Calculated properties

[DFT-LDA] alpha-quartz SiO2 (space group P3221): average volume per atom = 11 Å^3/atom; vs lab value: volume 12.58 Å³/atom (298 K, diffraction)
[SevenNet-0 (machine-learned potential)] Cs2SnCdI6 (space group P4/m): average volume per atom = 46 Å^3/atom
[r2SCAN meta-GGA] YSc3Ga2N6 (space group P3m1): average volume per atom = 11 Å^3/atom
[DFT (PBEsol)] KScTi2O6 (space group Pmm2): average volume per atom = 12 Å^3/atom